First-principles data

Task: estimate the r2SCAN+rVV10 result for the 151Eu Mössbauer spectrum of Eu2TeBr2 (R-3m).
Answer: Eu isomer shift relative to EuF3 -12.9 mm/s, electric quadrupole interaction parameter eQV_zz for europium 3.81 mm/s, europium electric field gradient (Vzz) 3.03 ×10²¹ V/m² and EFG asymmetry (Eu) 0.00

Task: estimate the r2SCAN+rVV10 result for BaBi2O4 (C2/m).
Answer: B0 29 GPa

Q: What does r²SCAN give for Hf3ZrN4 (P6_3/mmc)?
A: The R(450 nm) is 66 %, the R(550 nm) is 72 %, the R(633 nm) is 76 % and the R(650 nm) is 76 %.

Q: What does r²SCAN give for GdTaO4 (P2/c)?
A: The n(Gd 5d) per atom summed over filled states is 1.1, the VBM-referenced center of mass of the occupied Gd 5d partial DOS is -2.76 eV, the n(Gd 4f) per atom summed over filled states is 7.1, the VBM-referenced center of mass of the occupied Gd 4f partial DOS is -1.99 eV, the n(Ta 5d) per atom summed over filled states is 2.3 and the VBM-referenced center of mass of the occupied Ta 5d partial DOS is -3.44 eV.

Q: What does r²SCAN give for Hf6ZnSb2 (P-62m)?
A: The n(Hf 5d) per atom summed over filled states is 3.2, the Hf 5d-band center vs. EF (occupied states) is -1.81 eV, the n(Zn 3d) per atom summed over filled states is 9.9, the Zn 3d-band center vs. EF (occupied states) is -7.40 eV, the n(Sb 5s) per atom summed over filled states is 1.4 and the Sb 5s-band center vs. EF (occupied states) is -10.58 eV.

Task: estimate the r²SCAN result for soddyite (U2SiO8·2H2O).
Answer: ΔEf -2.42 eV per atom
Measurements on U2SiO8·2H2O (Fddd) find a formation enthalpy of -4045 kJ/mol for U2SiH4O10, or -2.466 eV per atom (at 298 K, by oxide melt solution calorimetry).

Q: What does r²SCAN give for CoSbS3 (Pnma)?
A: The average Bader charge of Co is 0.82 e, the average Bader charge of Sb is 1.24 e and the average Bader charge of S is -0.69 e.

Task: estimate the r2SCAN shifted to the HSE06 gap result for CaTiIrO6 (P-31c).
Answer: theoretical absorption onset relative to the band gap 0.11 eV, E_onset (direct absorption, α = 10/μm) 2.25 eV, linear absorption coefficient (direct transitions, 589 nm) 0.96 per μm and limiting efficiency of a 0.5-micrometre-thick solar cell based on the direct absorption spectrum 19.9 %

Q: What does r²SCAN give for MgAg3Ga2 (Cmmm)?
A: The ε2 at 0.5 eV excluding the intraband (Drude) term is 61, the ε2 at 0.75 eV excluding the intraband (Drude) term is 45, the ε2 at 1 eV excluding the intraband (Drude) term is 34, the ε2 at 1.25 eV excluding the intraband (Drude) term is 23, the ε2 at 1.5 eV excluding the intraband (Drude) term is 25 and the ε2 at 2 eV excluding the intraband (Drude) term is 17.

Task: estimate the r²SCAN result for NiPdSe (Pnma).
Answer: nickel 3d density of states at the Fermi energy per eV per nickel atom 0.76, palladium 4d density of states at the Fermi energy per eV per palladium atom 0.36 and selenium 4p density of states at the Fermi energy per eV per selenium atom 0.38

Q: What does r²SCAN give for Ti5Co6Al (Immm)?
A: The electronic density of states at the Fermi level N(EF) is 0.42 per eV per atom.

Q: What does r²SCAN give for La8GaAl2 (C2/m)?
A: The magnitude of e²qQ/h at the Al site is 4.71 MHz and the max. NQR freq. (Al) is 1.36 MHz.

Task: estimate the r²SCAN result for LaPd2As2 (P4/nmm).
Answer: small-sphere absorption in water over the 400–700 nm range 18 μm²/μm³ and small-sphere absorption in water over the 700–1350 nm range 8.3 μm²/μm³

Task: estimate the r²SCAN result for Cr3MnIr12 (P4/mmm).
Answer: intraband plasma frequency 5.72 eV, Fermi velocity vF (rms) 5.05 ×10⁵ m/s, interconnect figure of merit ρλ 8.35 ×10⁻¹⁶ Ω m², min. plasma freq. 5.02 eV, largest principal plasma frequency 6.04 eV and product of resistivity and electron mean free path along the most favourable axis 7.42 ×10⁻¹⁶ Ω m²

Task: estimate the r²SCAN result for NpF4 (C2/c).
Answer: distance to the convex hull 0.0 meV/atom, cohesive energy (E_coh) 5.58 eV per atom, ρ 6.81 g/cm^3 and spin-orbit-corrected formation energy per atom -4.005 eV per atom
Measurements on it find a density of 6.8 g/cm³ (monoclinic, ZrF4 type).

Q: What does r²SCAN give for Sc3Zr3RhTe2 (P-62m)?
A: The magnetic moment at the Sc site is 0.10 μ_B, the magnetic moment at the Zr site is 0.07 μ_B and the magnetic moment at the Rh site is 0.05 μ_B.

Q: What does r2SCAN+U give for Nb-1212 (Sr2GdCu2NbO8) (I4/mcm)?
A: The strontium electric field gradient (Vzz) is 1.14 ×10²¹ V/m², the EFG asymmetry (Sr) is 0.62, the magnitude of e²qQ/h at the Sr site is 8.39 MHz, the max. NQR freq. (Sr) is 1.35 MHz, the gadolinium electric field gradient (Vzz) is -5.96 ×10²¹ V/m² and the EFG asymmetry (Gd) is 0.00.

Task: estimate the r²SCAN result for Y4Nb2Zn3C3 (C2/c).
Answer: intraband plasma frequency 1.41 eV, Fermi velocity vF (rms) 1.74 ×10⁵ m/s, interconnect figure of merit ρλ 47.0 ×10⁻¹⁶ Ω m², min. plasma freq. 1.37 eV, largest principal plasma frequency 1.46 eV and product of resistivity and electron mean free path along the most favourable axis 43.1 ×10⁻¹⁶ Ω m²

Task: estimate the r²SCAN result for CaY2Co (C2/m).
Answer: calcium 3d density of states at the Fermi energy per eV per calcium atom 0.68, yttrium 4d density of states at the Fermi energy per eV per yttrium atom 0.75 and cobalt 3d density of states at the Fermi energy per eV per cobalt atom 0.26

Task: estimate the r2SCAN+U+rVV10 result for MnH2Cl4 (C2/m).
Answer: spacing between the uppermost valence band and the next one of like spin 0.68 eV

Q: What does r²SCAN give for PaPt2Al (P6_3/mmc)?
A: The ΔEf is -1.11 eV per atom.

Q: What does r²SCAN give for Ba4AgGe3 (Pmm2)?
A: The barium 5d density of states at the Fermi energy per eV per barium atom is 0.34, the silver 4d density of states at the Fermi energy per eV per silver atom is 0.055, the germanium 4s density of states at the Fermi energy per eV per germanium atom is 0.021 and the germanium 4p density of states at the Fermi energy per eV per germanium atom is 0.31.

Task: estimate the r²SCAN result for PtTe (Cmcm).
Answer: ε2 at 3 eV excluding the intraband (Drude) term 10 and ε2 at 5 eV excluding the intraband (Drude) term 9.4

Task: estimate the r²SCAN result for SrPt2GaGe (P4/nmm).
Answer: Re(ε) at 633 nm -11 and imaginary relative permittivity (2nk) at 633 nm 14

Q: What does r²SCAN give for LaAu2InGa (P4/nmm)?
A: The n(In 5s) per atom summed over filled states is 1.3, the In 5s-band center vs. EF (occupied states) is -5.86 eV, the n(In 5p) per atom summed over filled states is 2.3, the In 5p-band center vs. EF (occupied states) is -2.72 eV, the n(Ga 4s) per atom summed over filled states is 1.2 and the Ga 4s-band center vs. EF (occupied states) is -6.52 eV.

Q: What does r²SCAN give for TiRhZnAl (F-43m)?
A: The n(Ti 3d) per atom summed over filled states is 3.0, the Ti 3d-band center vs. EF (occupied states) is -1.98 eV, the n(Rh 4d) per atom summed over filled states is 8.4, the Rh 4d-band center vs. EF (occupied states) is -3.14 eV, the n(Zn 3d) per atom summed over filled states is 9.9 and the Zn 3d-band center vs. EF (occupied states) is -7.87 eV.

Q: What does r²SCAN give for La2Co3 (Cmce)?
A: The lanthanum 5d density of states at the Fermi energy per eV per lanthanum atom is 0.66, the lanthanum 4f density of states at the Fermi energy per eV per lanthanum atom is 0.086 and the cobalt 3d density of states at the Fermi energy per eV per cobalt atom is 0.46.

Q: What does r²SCAN give for CoBe5 (F-43m)?
A: The ΔEf is -0.14 eV per atom.

Task: estimate the HSE06 result for Ca11GaSb9 (Iba2).
Answer: theoretical Eg 1.38 eV

Q: What does r²SCAN give for BaRh2Sb2 (P4/nmm)?
A: The L* is 73, the a* value is -2, the CIELAB b* is 11 and the C* is 12.

Task: estimate the r²SCAN result for K2BaYF8 (I-4m2).
Answer: mean Bader basin volume V_Bader of K 18.8 Å^3, mean Bader basin volume V_Bader of Ba 24.2 Å^3, mean Bader basin volume V_Bader of Y 12.0 Å^3 and mean Bader basin volume V_Bader of F 16.1 Å^3

Q: What does r²SCAN give for KBrO3 (R3m)?
A: The r2SCAN gap without SOC is 4.20 eV.